At the HSE06@PBE level, MgZn2Te3 (space group P3m1) (+0.8% isotropic strain within the (11-20) plane) shows a theoretical band gap of 2.0 eV.
At the DFT-HSE06 level, PbSi7C8 (space group P3m1) (external pressure of 10 GPa) (remark: doubtful: the step to a band edge, which was taken from another method's bands, may not hold here) shows a theoretical band gap of 0.8 eV.
Experimentally, unstrained Nb2O5 (phase not stated) has a band gap of 3.48 eV. At the DFT-PBEsol level, Nb2O5 (space group Cmmm) (ε_[100] = -0.8%, uniaxial) shows a theoretical band gap of 1.5 eV.
At the HSE06@PBE level, HfSi4C5 (space group I-4) shows a theoretical band gap of 2.6 eV.
According to DFT-PBEsol, a 2D sheet of ZrHfSe2Te2 has a theoretical band gap of 0.0 eV.
At the DFT-PBE level, K2PtCl6 (space group Fm-3m) (at the lattice parameters of K2PtBr6) shows a theoretical band gap of 2.0 eV.
According to HSE06@PBE, K2LaLuS4 (space group C2/m) has a theoretical band gap of 3.4 eV.
At the vdW-DF-C09 level, Ag4CuAuIn2 (space group Pmm2) (at the lattice parameters of Ag4CuNiIn2) shows a theoretical band gap of 0.0 eV.
According to DFT-r2SCAN, ZrSnO4 (space group C2) (+1% isotropic strain within the (001) plane) has a theoretical band gap of 3.2 eV.
According to DFT-PBEsol, Mg3CdN (space group Pm-3m) has a theoretical band gap of 0.0 eV.
At the DFT-PBE level, Pt2In3Ga (space group P-4m2) (at 3 GPa) shows a theoretical band gap of 0.0 eV.
Experimentally, Rb2SnCl6 (Fm-3m) has an optical gap of 4.42 eV (powder, diffuse reflectance). According to HSE06@PBE, vacancy-ordered double perovskite Rb2SnCl6 (space group Fm-3m) has a theoretical band gap of 3.8 eV.